Simulation summary

PdSnTe (P2$_1$3); r²SCAN; volume 23.6 Å³ per atom
KHC$_3$O$_2$ (P2$_1$/c); r²SCAN; volume 12.8 Å³ per atom; vs measured: volume = 12.80 Å³/atom (293 K, diffraction)
La$_2$Fe$_2$Al (P4/mbm); r²SCAN; volume 22.4 Å³ per atom
Fe$_8$Ge (I4/mmm); r²SCAN; volume 12.1 Å³ per atom
ThCo$_2$Si$_2$ (I4/mmm); r²SCAN; volume 15.7 Å³ per atom
ScPt$_6$In (P4/mmm); r²SCAN; volume 16.0 Å³ per atom
V$_6$Ga$_2$Al (P$\bar{1}$); r²SCAN; volume 13.7 Å³ per atom
KI (Pm-3m); r²SCAN+rVV10; volume 38.1 Å³ per atom; vs measured: KI (Fm-3m): volume = 43.78 Å³/atom (diffraction)
KCr$_5$O$_8$ (C2/m); r²SCAN+U; volume 11.1 Å³ per atom
C$_7$H$_{14}$O$_2$Cl$_2$ (P1); r²SCAN+rVV10; volume 9.3 Å³ per atom; vs measured: volume = 9.83 Å³/atom (173 K, diffraction)
Tl$_2$ZrTe$_3$ (P2$_1$/m); r²SCAN+rVV10; volume 33.0 Å³ per atom
Rb3PuO4(OH)2·H2O (P21/c); r²SCAN; volume 14.5 Å³ per atom
K$_3$Cu$_2$Cl$_6$ (Immm); r²SCAN+U+rVV10; volume 24.7 Å³ per atom
PtV5Te12 (Cm); r²SCAN+rVV10; volume 26.3 Å³ per atom
Cs$_2$CrPu$_2$S$_6$ (C2/m); r²SCAN+rVV10; volume 29.1 Å³ per atom
Y$_2$N (P$\bar{3}$m1); r²SCAN+rVV10; volume 20.9 Å³ per atom